First-principles data

Calculations on scheelite-type potassium pertechnetate with HSE06 yield an enthalpy of formation of -1.7 eV atom⁻¹. Measurements on it find a formation enthalpy of -1022 kJ/mol (assessed cycle from measured solution and combustion enthalpies).
With r2SCAN, we obtain for Sc$_{4}$N$_{3}$ (space group R$\bar{3}$m, rhombohedral) an enthalpy of formation of -1.9 eV atom⁻¹.
With r2SCANh, we obtain for alpha-lanthanum metaborate an enthalpy of formation of -3.0 eV atom⁻¹.
Calculations on HgAg$_{2}$GeTeSe$_{3}$ (space group P1, triclinic) with r2SCAN+rVV10 yield an enthalpy of formation of -0.2 eV atom⁻¹.
Calculations on Sn$_{2}$InNa (space group P2$_{1}$2$_{1}$2$_{1}$, orthorhombic) with r2SCAN yield an enthalpy of formation of -0.2 eV atom⁻¹.
Calculations on anti-Ruddlesden–Popper Ca4As2O (space group I4/mmm) with r2SCAN+rVV10 yield an enthalpy of formation of -2.0 eV atom⁻¹.
Calculations on AlFe$_{2}$Ho (space group Pmma, orthorhombic) with r2SCAN yield an enthalpy of formation of -0.3 eV atom⁻¹.
Calculations on Ba$_{3}$Si$_{2}$As$_{4}$ (space group C2/c, monoclinic) with HSE06 yield an enthalpy of formation of -0.9 eV atom⁻¹.